Computed values

At the PBEsol level, rock salt potassium chloride (space group Fm-3m) shows a Poisson's ratio (Voigt–Reuss–Hill average) of 0.273, a polycrystalline P-wave velocity of 3.964 km s⁻¹, a polycrystalline shear wave velocity of 2.217 km s⁻¹ and a Debye temperature from elastic constants of 235.2 K. Experimentally, KCl (Fm-3m) has a Poisson's ratio of 0.29 (rocksalt), a longitudinal speed of sound of 3.929 km/s (rock salt, single crystal, 298 K, Hill average of single-crystal elastic constants, ultrasonic pulse), a transverse speed of sound of 2.18 km/s (sylvite, isotropic polycrystal average) and a Debye temperature of 230 K (sylvite). According to r2SCAN, Sn2Ta2O7 (space group C2/m) ((001) plane strained biaxially by +1%) has a longest Ta–neighbour distance in the first coordination sphere of 1.956 angstrom and an out-of-plane strain normal to (001) of -1.044 %. According to r²SCAN+D3(BJ), TiV3Te8 (space group R-3m) (parallel spins) has an electronic density of states near the Fermi level (within about 0.4 eV) of 0.505 states/eV per atom, a spin polarization near E_F of 53.66 % and a maximum spin magnetic moment on a single atom of 1.560 Bohr magnetons. According to MACE-MPA-0 (machine-learned potential), Pb4Cu4TeSSe4 (space group P-1) ((100) plane strained biaxially by +1.2%) has a volume of 24.6 Å³/atom. According to PBEsol+SOC, MgPtNiIn (space group F-43m) (ε_[111] = +2%, uniaxial) has a computed E_gap of 0.00 eV. According to r2SCAN, Ta8W (space group I4/mmm) ([100]–[001] shear strain: +3.6%) has a computed E_gap of 0.00 eV. At the r2SCAN level, ordered ScTe0.5Se0.5 (space group P4/mmm) shows a Debye temperature from elastic constants of 304.2 K. According to PET-MAD-S 1.6 (machine-learned potential), RbK2Cu3As2 (space group R-3m) has a lowest ω_opt(Γ) (< 0 if imaginary) of 50.71 cm^-1. According to r²SCAN+D3(BJ), β-arsenic telluride (space group R-3m) (ε_[0001] = +1.6%, uniaxial) has an E(ε) − E(0) of 0.549 meV per atom and a tension-positive uniaxial stress of 0.419 GPa. According to SevenNet-0 (machine-learned potential), indium niobate (space group Cc) has a ΔE_f of -2.16 eV atom⁻¹. At the LDA level, VW3S3Se5 (space group P3m1) shows an electronic density of states near the Fermi level (within about 0.4 eV) of 0.279 states/eV per atom, a spin polarization near E_F of -4.71 % and a maximum spin magnetic moment on a single atom of 0.375 Bohr magnetons. At the PET-OMat-S (machine-learned potential) level, TiScBr6 (space group R-3) shows a G_H of 18.47 GPa, a Young's modulus E in the Hill approximation of 42.52 GPa, a single-crystal elastic constant C11 of 38.71 GPa, a single-crystal elastic constant C12 of 1.31 GPa, a single-crystal elastic constant C13 of 14.53 GPa and a single-crystal elastic constant C33 of 52.94 GPa. At the r2SCAN level, hexagonal tungsten trioxide (space group P6/mmm) ([1-100]–[0001] shear strain: +1.12%) shows an effective mass of electrons of 0.28 mₑ. In experiments on unstrained WO3 (P21/c), the electron mass is 0.9 m_e (298 K, approximate value). At the PET-OMat-S (machine-learned potential) level, Y3Ni3Zn2N2 (space group R-3m) shows a ΔE_f of -0.41 eV atom⁻¹. According to HISS, Ta2Nb3Ti2 (space group R-3m) (constrained to the Ta2W3Ti2 lattice) has an electronic density of states near the Fermi level (within about 0.2 eV) of 1.202 states/eV per atom. According to PBEsol, ZrMnRhGe (space group F-43m) has a bulk elastic modulus of 204 GPa. At the LDA level, HgMn3Se3Te (space group P3m1) (remark: not the ground state) shows a maximum spin magnetic moment on a single atom of 4.280 Bohr magnetons. At the PET-OMat-S (machine-learned potential) level, Zr6VSb2 (space group P-62m) shows a bulk elastic modulus of 99 GPa. At the AM05 level, Sn3SeTe2 (space group Immm) shows a ΔE_f of -0.34 eV atom⁻¹. According to r2SCAN, TiNi7 (space group P-6m2) has a spin polarization near E_F of -71.66 % and a maximum spin magnetic moment on a single atom of 0.715 Bohr magnetons. At the HSE06 level, BaPd2Cd (space group Pmmn) shows an electronic density of states near the Fermi level (within about 0.2 eV) of 0.282 states/eV per atom. At the r2SCAN level, Fr2NiH4 (space group I4/mmm) (constrained to the Fr2PtH4 lattice) shows a G_H of 4.65 GPa, a Young's modulus E in the Hill approximation of 12.08 GPa, a single-crystal elastic constant C11 of 13.61 GPa, a single-crystal elastic constant C12 of 7.94 GPa and a single-crystal elastic constant C13 of 6.51 GPa. At the r²SCAN+D3(BJ) level, osmium tetroxide (space group I-42m) shows a volume of 15.4 Å³/atom. Measurements on OsO4 (C2) find a volume of 16.43 Å³/atom (diffraction). According to HSE12s, CoIrAg14 (space group Cmmm) has a magnetization M of 0.13 Bohr magnetons per atom. At the r²SCAN+D3(BJ) level, C28H22O2S4 (space group P2_1/c) (at 2 GPa) shows a volume of 9.4 Å³/atom. Experimentally, C28H22O2S4 (P21/c) at ambient pressure has a volume of 10.96 Å³/atom (173 K, diffraction). At the SevenNet-0 (machine-learned potential) level, WIr2Co (space group Ama2) shows a lowest ω_opt(Γ) (< 0 if imaginary) of 58.42 cm^-1. According to HSE06, HfSnSSe3 (space group Cm) (remark: doubtful: it includes the strain energy of another functional's geometry) has a ΔE_f of -0.92 eV atom⁻¹. According to HSE06, BaSrCrNbO6 (space group F-43m) (AFM, alternating (111) planes) has a maximum spin magnetic moment on a single atom of 2.807 Bohr magnetons. According to HSE06, PbSnS2 (space group Amm2) (+1% biaxial strain in the (001) plane) has an effective mass of electrons of 0.21 mₑ. At the MS1 level, B2 MnPd (space group Pm-3m) (-3% biaxial strain in the (111) plane) (remark: not the ground state) shows an electronic density of states near the Fermi level (within about 0.2 eV) of 0.513 states/eV per atom, a spin polarization near E_F of -42.18 %, a maximum spin magnetic moment on a single atom of 4.091 Bohr magnetons, an E(ε) − E(0) of 26.62 meV per atom and a ⟨σ_∥⟩ (tension positive) of -10.12 GPa. Measurements on unstrained MnPd (P4/mmm) find an ordered moment of 4.4 μB (for Mn, neutron diffraction). At the HSE06 level, A15 trimolybdenum silicide shows a volume of 14.3 Å³/atom. As measured, Mo3Si (Pm-3n) has a volume of 14.61 Å³/atom (diffraction). At the SCAN level, SrCd5Bi4 (space group P-3m1) shows a computed E_gap of 0.00 eV.